{"compound": "aluminium nitride", "system": "+2% biaxial strain parallel to (0001), zero out-of-plane strain", "method": "HSE", "computed smallest direct gap [eV]": 4.913, "measured": "unstrained AlN (hexagonal, P63mc): band gap = 5.9 eV (293 K)"}
{"compound": "rock salt rubidium chloride", "space_group": "Fm-3m", "method": "HSE", "computed smallest direct gap [eV]": 6.269, "measured": "band gap = 8.5 eV"}